Computed values

- ordered In0.5Al0.5P0.5Sb0.5 (space group Pmm2): r2SCAN lattice constant a 4.212 angstrom, b 4.285 angstrom, unit cell dimension c 6.040 angstrom, mass density 4.486 g cm⁻³, average nearest-neighbor distance ⟨d_NN⟩ 2.530 angstrom, minimum distance from Sb to its nearest neighbors 2.640 angstrom
- Sc3Si2 (space group P4/mbm): r2SCAN lattice constant a 7.006 angstrom, unit cell dimension c 3.950 angstrom, mass density 3.272 g cm⁻³, average nearest-neighbor distance ⟨d_NN⟩ 2.655 angstrom
- ZrSnSSe3 (space group P3m1), at 1 GPa: HSE06+D3 lattice constant a 3.747 angstrom, unit cell dimension c 12.11 angstrom, mass density 5.403 g cm⁻³, average nearest-neighbor distance ⟨d_NN⟩ 2.639 angstrom, minimum distance from S to its nearest neighbors 2.559 angstrom, longest S bond length in the first coordination shell 2.559 angstrom
- Pt5Al3 (space group Cmmm): r2SCAN lattice constant a 7.400 angstrom, b 7.953 angstrom, unit cell dimension c 3.956 angstrom, mass density 15.07 g cm⁻³, average nearest-neighbor distance ⟨d_NN⟩ 2.603 angstrom [measured: Pt5Al3 (Pbam): density = 15.342 g/cm³ (X-ray)]
- Zn2SiO4 (space group I-42d), under an applied pressure of 3 GPa: r2SCAN lattice constant a 6.965 angstrom, unit cell dimension c 6.404 angstrom, mass density 4.764 g cm⁻³, average nearest-neighbor distance ⟨d_NN⟩ 1.723 angstrom, minimum distance from Si to its nearest neighbors 1.632 angstrom, longest Si bond length in the first coordination shell 1.632 angstrom [measured: Zn2SiO4 (I-42d) at ambient pressure: a = 7.007, c = 6.464 Å (diffraction structure refinement); Zn2SiO4 (willemite, R-3) at ambient pressure: density = 4 g/cm³ (specific gravity)]
- AlSiCN (space group P3m1), -3% biaxial strain in the (11-20) plane: r2SCAN lattice constant a 3.032 angstrom, unit cell dimension c 4.869 angstrom, mass density 3.396 g cm⁻³, average nearest-neighbor distance ⟨d_NN⟩ 1.814 angstrom, minimum distance from Si to its nearest neighbors 1.778 angstrom, longest Si bond length in the first coordination shell 1.856 angstrom
- GeSeTe (space group P21/m): rVV10 lattice constant a 6.144 angstrom, b 3.983 angstrom, unit cell dimension c 7.222 angstrom, mass density 5.388 g cm⁻³, average nearest-neighbor distance ⟨d_NN⟩ 2.713 angstrom, average distance between Ge and its 6 nearest neighbours 2.924 angstrom [measured: GeSeTe (α): density = 5.6 g/cm³]
- rhombohedral ScCuO2, uniaxial [0001] strain of -2.4%: r2SCAN lattice constant a 3.254 angstrom, unit cell dimension c 16.69 angstrom, mass density 4.575 g cm⁻³, average nearest-neighbor distance ⟨d_NN⟩ 1.881 angstrom, minimum distance from Sc to its nearest neighbors 2.118 angstrom, longest Sc bond length in the first coordination shell 2.118 angstrom [measured: unstrained ScCuO2 (3-layer polytype, R-3m): a = 3.223, c = 17.071 Å (powder X-ray diffraction)]
- GeSb3 (space group R-3m): r2SCAN lattice constant a 8.311 angstrom, unit cell dimension c 11.61 angstrom, mass density 6.282 g cm⁻³, average nearest-neighbor distance ⟨d_NN⟩ 2.745 angstrom
- ZnCo3N (space group Pm-3m): r2SCAN lattice constant a 3.721 angstrom, mass density 8.259 g cm⁻³, average nearest-neighbor distance ⟨d_NN⟩ 2.014 angstrom, average distance between Co and its 2 nearest neighbours 1.860 angstrom, average distance between Zn and its 2 nearest neighbours 2.631 angstrom [measured: a = 3.764 Å]
- ordered Si0.5Ge0.5 (space group P-6m2), under an applied pressure of 6 GPa: r2SCAN lattice constant a 3.825 angstrom, unit cell dimension c 6.325 angstrom, mass density 4.175 g cm⁻³, average nearest-neighbor distance ⟨d_NN⟩ 2.333 angstrom, minimum distance from Si to its nearest neighbors 2.319 angstrom, longest Si bond length in the first coordination shell 2.348 angstrom
- SrCa2PbTe4 (space group P2/m): r2SCAN lattice constant a 7.963 angstrom, b 4.599 angstrom, unit cell dimension c 7.994 angstrom, mass density 5.325 g cm⁻³, average nearest-neighbor distance ⟨d_NN⟩ 3.227 angstrom, conventional-cell β 109.4 degrees
- Li2GeMoN4 (space group I-4), +2% biaxial strain parallel to (001): HSE06 lattice constant a 4.781 angstrom, unit cell dimension c 8.428 angstrom, mass density 4.112 g cm⁻³, average nearest-neighbor distance ⟨d_NN⟩ 1.923 angstrom, minimum distance from Ge to its nearest neighbors 1.850 angstrom, longest Ge bond length in the first coordination shell 1.850 angstrom
- MgSc2HfN4 (space group P2/m), uniaxial [100] strain of +3%: r2SCAN lattice constant a 5.626 angstrom, b 3.165 angstrom, unit cell dimension c 5.482 angstrom, mass density 6.313 g cm⁻³, average nearest-neighbor distance ⟨d_NN⟩ 2.235 angstrom, minimum distance from Sc to its nearest neighbors 2.226 angstrom
- Sr6Ca2N4Se (space group R3m), +1.6% biaxial strain parallel to (0001): HSE06 lattice constant a 7.890 angstrom, unit cell dimension c 19.72 angstrom, mass density 3.470 g cm⁻³, average nearest-neighbor distance ⟨d_NN⟩ 2.585 angstrom, minimum distance from Ca to its nearest neighbors 2.500 angstrom, longest Ca bond length in the first coordination shell 2.700 angstrom
- GaAl2NP2 (space group Imm2), at 1.5 GPa: r2SCAN lattice constant a 3.621 angstrom, b 10.89 angstrom, unit cell dimension c 5.033 angstrom, mass density 3.341 g cm⁻³, average nearest-neighbor distance ⟨d_NN⟩ 2.062 angstrom, minimum distance from Al to its nearest neighbors 1.877 angstrom